First-principles data

When Zr4NiPdP2 (No. 6) is calculated with PET-OMat-S (machine-learned potential), the formation enthalpy is -0.99 eV/atom.
We ran QSGW on Li6PO5I (No. 216) and found that its theoretical minimum direct band gap is 9.199 eV.
We ran r2SCANh on LiBi2NbSe6 (No. 12) and found that its theoretical minimum direct band gap is 1.034 eV.
We ran DFT-HSE06 on FePd8Cu2 (No. 12) (-2% (001) biaxial strain) and found that its DOS near EF (about ±0.4 eV) is 0.390 states/eV per atom, its electron spin polarization in an energy window around EF is -45.67 % and its largest single-site spin moment (m_max) is 3.856 μB.
We ran PET-OMat-S (machine-learned potential) on ordered In0.5Ga0.5As (No. 156) (constrained to the InGaSb2 lattice) and found that its lowest Γ-point phonon frequency excluding acoustic modes (imaginary reported as negative) is 53.46 cm-1.
We ran optB88-vdW on Cu9Hg2Ge (No. 123) and found that its formation enthalpy is 0.11 eV/atom.
When Ca2SnO4 (Fddd) (on the lattice of Sr2SnO4) is calculated with DFT-HSE06, the theoretical minimum direct band gap is 3.756 eV and the optical transition energy (median) is 9.329 eV. In experiments on unstrained Ca2SnO4 (Pbam), the band gap is 5.05 eV.
When LiNiC2O6 (No. 148) is calculated with PET-OMat-S (machine-learned potential), the GH is 37.18 GPa, the E_VRH is 91.74 GPa, the elastic stiffness c11 is 159.1 GPa, the elastic stiffness c12 is 40.00 GPa, the elastic stiffness c13 is 13.42 GPa and the elastic stiffness c33 is 91.80 GPa.
We ran DFT-PBEsol on Ge4RuP4 (No. 1) (uniaxial [100] strain of -2.25%) and found that its CBM effective mass is 0.22 m₀.
We ran rev-vdW-DF2 on Hf2Zr2NbS10 (P3m1) (+0.5% biaxial strain in the (0001) plane) and found that its theoretical band gap is 0.00 eV.
When WOCl2 (No. 12) is calculated with DFT (LDA), the DOS near EF (about ±0.4 eV) is 0.258 states/eV per atom.
When SrBi2O6 (No. 162) (uniaxial [11-20] strain of +1%) is calculated with DFT-r2SCAN, the c-axis length is 5.351 Å, the density is 6.873 g/cm³, the average nearest-neighbor distance is 2.167 Å, the minimum distance from O to its nearest neighbors is 2.117 Å, the longest O bond length in the first coordination shell is 2.126 Å and the average lateral strain is -0.386 %. As measured, unstrained SrBi2O6 (P-31m) has a = 5.541, c = 5.34 Å (diffraction).